BiTeF (No. 186), (0001) plane strained biaxially by +1% by AM05 => average volume per atom 27.9 Å3/atom
BeZn₄S₅ (No. 119), (001) plane strained biaxially by +1.2% by GGA-PBEsol => average volume per atom 18.3 Å3/atom
In3AlNSb3 (Amm2) by GGA-PBEsol => average volume per atom 27.6 Å3/atom
Zn₃Cd₂In₂S₈ (No. 22), (001) plane strained biaxially by -1.2% by DFT-LDA => average volume per atom 21.7 Å3/atom
half-Heusler MnCoTe, ε_[111] = +3%, uniaxial by PET-OMat-S (machine-learned potential) => average volume per atom 17.1 Å3/atom
Ti3Zn6Si2Ge (C2/m) by HSE => average volume per atom 14.4 Å3/atom
SrNiGe3 (I4mm) by r2SCAN+rVV10 => average volume per atom 18.8 Å3/atom
Mn₂InB₂ (No. 65) by HSE => average volume per atom 10.2 Å3/atom
GaAlIn3BAs6 (Cm) by HSE => average volume per atom 23.7 Å3/atom
KMgBi (No. 129), under 2 GPa pressure by GGA-PBEsol => average volume per atom 30.6 Å3/atom
ZnZr₃Ti₂ (No. 123) by HSE => average volume per atom 19.9 Å3/atom
K₂SrGeCl₆ (No. 146) by r²SCAN => average volume per atom 30.7 Å3/atom
BaSrAsI (No. 160), (112̄0) plane strained biaxially by -1.6% by GGA-PBEsol => average volume per atom 36.7 Å3/atom
Hf₂TiSiC₄ (No. 156) by SCAN+rVV10 => average volume per atom 13.6 Å3/atom
AgGaSiSe4 (I-4) by r²SCAN => average volume per atom 24.8 Å3/atom
Zr₃S₂Se₄ (No. 146), ε_[0001] = -2%, uniaxial by r2SCAN+D3(BJ) => average volume per atom 24.2 Å3/atom
KBaSeBr (No. 123) by PET-OMAD-S (machine-learned potential) => average volume per atom 35.0 Å3/atom
CsTlCu₂Br₂Cl₂ (No. 5) by GGA-PBEsol => average volume per atom 31.6 Å3/atom
In3AlTe6 (R3) by HSE => average volume per atom 30.8 Å3/atom
As2S3 (C2/m) by rev-vdW-DF2 => average volume per atom 21.2 Å3/atom; vs expt.: As2S3 (P21/c): volume 23.38 Å³/atom (diffraction)
In₄NP₃ (No. 160), (0001) plane strained biaxially by +3% by GFN1-xTB (tight binding) => average volume per atom 25.3 Å3/atom
CaMg2Au2 (I4/mmm) by r2SCAN+rVV10 => average volume per atom 21.9 Å3/atom
TaNb₂N₃ (No. 157) by GGA-PBEsol => average volume per atom 12.8 Å3/atom
BeZn₂CdSe₄ (No. 111) by GGA-PBEsol => average volume per atom 22.2 Å3/atom